DFT results

Zr$_2$Y$_4$As$_5$P in Cm, monoclinic | DFT (r2SCAN) | volume per atom: 22.7 Å³ per atom
VMn$_2$S$_4$ in C2/m, monoclinic | DFT (r2SCAN) (remark: doubtful) | volume per atom: 17.7 Å³ per atom
CuZr$_4$Sc in P4/mmm, tetragonal | PET-OMat-S (machine-learned potential) | volume per atom: 21.4 Å³ per atom
La4PSeS2 in I-4m2 | SevenNet-l3i5 (machine-learned potential) | volume per atom: 26.8 Å³ per atom
GaPdZr$_2$ in P4/mmm, tetragonal | DFT (PBEsol) | volume per atom: 17.8 Å³ per atom
In$_3$PSb$_2$ in P$\bar{3}$m1, trigonal | DFT (PBEsol) | volume per atom: 25.0 Å³ per atom
SnTiHf$_2$Te$_8$ in P2/m, monoclinic | r2SCAN+D3(BJ) | volume per atom: 30.6 Å³ per atom
cadmium metastannate in R3c, rhombohedral | hybrid DFT (HSE06) | volume per atom: 12.3 Å³ per atom
lanthanum tantalate in Cmc2$_1$, orthorhombic | DFT (PBEsol) | volume per atom: 13.5 Å³ per atom [lab value: volume 13.63 Å³/atom (diffraction)]
Sn$_7$C in P$\bar{4}$m2, tetragonal | DFT (r2SCAN) | volume per atom: 29.9 Å³ per atom
CuLaO$_3$ in Ama2, orthorhombic | DFT (PBEsol) | volume per atom: 13.6 Å³ per atom [lab value: CuLaO3 (P4/mmm): volume 11.59 Å³/atom (diffraction)]
BiSnSc$_4$ in Imma, orthorhombic | MACE-MPA-0 (machine-learned potential) | volume per atom: 24.3 Å³ per atom